compound; symmetry; system; theory; result; experimental value
Ba1 Br2 Hg1 O2 Pb1; Cm, No. 8; -; vdW-DF-C09; conduction-band effective mass 0.67 m_e; -
NbIrCoCu; F-43m; -; r²SCAN; formation enthalpy -0.2 eV/atom; -
B2 RhAl; Pm-3m; +1% biaxial strain in the (110) plane; r²SCAN; cell volume per atom 13 Å³ per atom; -
ordered Sr0.5Ca0.5Mg2O3; C2/m, No. 12; (001)-plane biaxial strain: +1%; PET-MAD-S 1.6 (machine-learned potential); "energy relative to the unstrained structure 2.041 meV/atom; average in-plane stress (tensile positive) 2.732 GPa"; -
Ag1 As1 Li2 S3 Se1; Cm, No. 8; -; GGA-PBEsol; calculated band gap 1.1 eV; -
As1 Ba2 Cu2 F2 Sb1; P4mm, No. 99; (001)-plane biaxial strain: +2.4%; PET-MAD-S 1.6 (machine-learned potential); cell volume per atom 22 Å³ per atom; -
ordered AlSb0.8As0.2; R-3m, No. 166; -; HSE; electronic DOS in a window of about ±0.2 eV centered on the Fermi energy 0.372 states/eV per atom; -
Ca1 Li1 P1; P63/mmc, No. 194; -; GGA-PBEsol; "hole effective mass (harmonic mean over directions) 0.251 m_e; shear modulus (VRH average) 44.51 GPa; Hill-averaged Young's modulus 104.5 GPa; elastic stiffness coefficient c11 126.8 GPa; elastic stiffness coefficient c12 27.81 GPa"; -
Co1 Ga1 Os1 Zr1; F-43m, No. 216; in the ZrFeCoGa lattice; r²SCAN; bulk modulus B0 308 GPa; -
ordered Ta0.5Nb0.5N; P-3m1, No. 164; -; GGA-PBEsol; formation enthalpy -1.2 eV/atom; -
C6H4N2O4; P21/c, No. 14; under 1.5 GPa; rVV10; cell volume per atom 9 Å³ per atom; C6H4N2O4 (P21/c) at ambient pressure: volume = 10.37 Å³/atom (90 K, diffraction)
Bi1 Cs1 Zn1; P4/nmm, No. 129; -; LDA; formation enthalpy -0.3 eV/atom; -
Co2 Fe4 Ni1 Pd1; P4mm, No. 99; +1% uniaxial deformation along [110]; GGA-PBEsol; magnetic moment 1.9 μ_B/atom; -
CH3Cl3Sn; Pnma, No. 62; under 2 GPa; LDA; conduction-band effective mass 0.64 m_e; -
Pt1 Se1 Te1; C2/m, No. 12; -; vdW-DF3-opt1; formation enthalpy -0.3 eV/atom; -
Mn2 Nb1 O6; C2/m, No. 12; -; rVV10; lowest optical-branch frequency at the BZ center (negative for an imaginary mode) -49.72 cm^-1; -